Calculated properties

NbO5V [P4/nmm] | r2SCAN meta-GGA | volume 13.4 Å³/atom
CeO3Sr [R3c] | r2SCAN meta-GGA | volume 16.3 Å³/atom
Ba3Sn2 [P43212] | r²SCAN+rVV10 | volume 39.3 Å³/atom
NdCo2AsN [Cmcm] | r2SCAN meta-GGA | volume 14.1 Å³/atom
Ba2Si [Pnma] | r2SCAN meta-GGA | volume 38.6 Å³/atom
CsSmCdSe3 [Cmcm] | r2SCAN meta-GGA | volume 32.9 Å³/atom [experiment: volume = 31.66 Å³/atom (153 K, diffraction)]
Ir3O8Ru [Immm] | r2SCAN meta-GGA | volume 10.6 Å³/atom
Mg2O3Zn [Cmc21] | r2SCAN meta-GGA | volume 11.8 Å³/atom
InLa3Te6 [P-1] | r²SCAN+rVV10 | volume 34.4 Å³/atom
Sc4S3 [Cmmm] | r2SCAN meta-GGA | volume 19.2 Å³/atom
Cl5Cs2Ni [P4/mmm] | r²SCANh | volume 32.5 Å³/atom
Cl2OPd2 [I41/amd] | HSE06 hybrid DFT | volume 20.2 Å³/atom
O8Pb2Ti3 [C2/m] | r²SCANh | volume 13.9 Å³/atom
O4WZr [I41/amd] | r2SCAN meta-GGA | volume 10.5 Å³/atom
Ag2BInSe4 [P1] | r²SCAN+rVV10 | volume 22.9 Å³/atom
MnOs [P-6m2] | r2SCAN meta-GGA | volume 13.7 Å³/atom
Co3GaMn2 [Cmmm] | r2SCAN meta-GGA | volume 11.8 Å³/atom
Cu2Lu [I4/mmm] | r2SCAN meta-GGA | volume 16.3 Å³/atom
Ni2SbTe [P-6m2] | r²SCAN+rVV10 | volume 17.5 Å³/atom
AsNiTa2 [P21/m] | r2SCAN meta-GGA | volume 15.1 Å³/atom
ordered Mg0.125Cd0.875O [P-6m2] | HSE06 hybrid DFT | volume 14.8 Å³/atom
Zr3N4 [Pnma] | r²SCAN+rVV10 | volume 12.3 Å³/atom [experiment: Zr3N4 (I-43d): volume = 10.94 Å³/atom (diffraction)]
corundum (Al2O3) | r²SCANh | volume 8.4 Å³/atom [experiment: volume = 8.53 Å³/atom (diffraction)]
infinite-layer SrCuO2 [P4/mmm] | r²SCAN+U | volume 13.2 Å³/atom
La2Ir2Sn [C2/c] | r2SCAN meta-GGA | volume 23.7 Å³/atom
Al5FeMn4 [C2/m] | r2SCAN meta-GGA | volume 13.7 Å³/atom
O4ScV [Cmcm] | r2SCAN meta-GGA | volume 13.0 Å³/atom [experiment: O4ScV (I41/amd): volume = 11.79 Å³/atom (296 K, diffraction)]
CPrRu2Si [Cmcm] | r2SCAN meta-GGA | volume 15.8 Å³/atom
Cu5Si2 [Cmcm] | r2SCAN meta-GGA | volume 12.5 Å³/atom
GeK4Se4 [P-43n] | r²SCAN+rVV10 | volume 31.9 Å³/atom
FNO [P212121] | rev-vdW-DF2 | volume 14.9 Å³/atom
BiTi2 [I4/mmm] | r²SCAN+rVV10 | volume 20.4 Å³/atom